DFT results

When monoclinic UBa₂O₂Br₂F₄ (C2/m) is calculated with r2SCAN, the cell volume per atom is 21 Å³/atom. We ran r2SCAN+rVV10 on monoclinic Sn₂BiSe₃Br (Cm) and found that its cell volume per atom is 31 Å³/atom. We ran r2SCAN on tetragonal Au₂Zr (I4/mmm) and found that its cell volume per atom is 19 Å³/atom. We ran vdW-DF3-opt2 on trigonal PbGe₄Se₅ (P3m1) and found that its cell volume per atom is 24 Å³/atom. When rhombohedral Ba₃B₂O₆ (R-3c) is calculated with r2SCAN+rVV10, the cell volume per atom is 16 Å³/atom. When monoclinic RhAgRb₂I₆ (C2/m) (spin-restricted) is calculated with r2SCAN+rVV10, the cell volume per atom is 37 Å³/atom. We ran r2SCAN+rVV10 on RbICl2 (R-3m) and found that its cell volume per atom is 32 Å³/atom. We ran r2SCAN+rVV10 on hexagonal CuEr₃SiS₇ (P6₃) and found that its cell volume per atom is 19 Å³/atom. We ran r2SCAN+rVV10 on orthorhombic AsS (Ccc2) and found that its cell volume per atom is 24 Å³/atom. In the lab, AsS (P21/c) shows a volume of 24.90 Å³/atom (296 K, diffraction). We ran r2SCAN on MnFe4CoSi2 (R3m) and found that its cell volume per atom is 11 Å³/atom. We ran r2SCAN on orthorhombic BeO (Pbca) and found that its cell volume per atom is 7 Å³/atom. Measurements on BeO (P63mc) find a volume of 6.90 Å³/atom (diffraction). We ran r2SCAN+rVV10 on KMg2BiTe (I4mm) and found that its cell volume per atom is 33 Å³/atom. When hexagonal PbTe (P6₃/mmc) is calculated with r2SCAN+rVV10, the cell volume per atom is 34 Å³/atom. Measurements on PbTe (Fm-3m) find a volume of 33.36 Å³/atom (120 K, diffraction). When rhombohedral CeKRbTeO₆ (R3) is calculated with r2SCAN+rVV10, the cell volume per atom is 17 Å³/atom. When orthorhombic AuBaLi₈ (Amm2) is calculated with r2SCAN+rVV10, the cell volume per atom is 24 Å³/atom. When monoclinic IrMg₃H₄ (C2/m) is calculated with r2SCAN, the cell volume per atom is 12 Å³/atom. When 1T-NbS₂ is calculated with optB86b-vdW, the cell volume per atom is 19 Å³/atom. When LiTcO4 (Fd-3m) is calculated with r2SCAN, the cell volume per atom is 13 Å³/atom. We ran r2SCAN on cubic ordered Mg₀.₅Cd₀.₅Pd (Fm-3m) and found that its cell volume per atom is 16 Å³/atom. We ran r2SCAN on monoclinic FeYSi₂ (P2₁/m) and found that its cell volume per atom is 16 Å³/atom. When Hf2WRe2Os (P4/mmm) is calculated with r2SCAN, the cell volume per atom is 17 Å³/atom. We ran HSE06 on tetragonal BaCs₂O₂ (I-42d) and found that its cell volume per atom is 27 Å³/atom. We ran r2SCAN on tetragonal ThLiSb (I4/mmm) and found that its cell volume per atom is 26 Å³/atom. When LiCaAuPb (F-43m) is calculated with r2SCAN, the cell volume per atom is 22 Å³/atom.